DFT results

Cd2SSe (space group P-4m2) was studied in revPBE+D3(BJ), where its mean atomic volume equals 26.8 Å³/atom. ZnCdIn4O8 (space group F-43m) was studied in PBE, where its mean atomic volume equals 13.8 Å³/atom. Within rigid-ion Morse (force field), scandium orthoaluminate perovskite (space group Pnma) is found to have a mean atomic volume of 9.5 Å³/atom. In the lab, it shows a volume of 9.30 Å³/atom (283 K, diffraction). Within PET-OMat-S+D3(BJ) (machine-learned potential), W4S3Se5 (space group Cm) (+3% [010] uniaxial strain) is found to have a mean atomic volume of 19.4 Å³/atom. Al3InP4 (space group P-43m) (-0.5% [001] uniaxial strain) was studied in GFN1-xTB (tight binding), where its mean atomic volume equals 22.6 Å³/atom. Within PBE, NbTi3Si2Ge2 (space group Pm) (+1.5% equibiaxial strain in (001)) is found to have a mean atomic volume of 16.0 Å³/atom. Within PBE+D3, Sn2CSi5 (space group Cmm2) is found to have a mean atomic volume of 20.7 Å³/atom. EuZnSi (space group Immm) was studied in PBEsol, where its mean atomic volume equals 20.5 Å³/atom. Experimentally, EuZnSi (P63/mmc) has a volume of 23.02 Å³/atom (diffraction).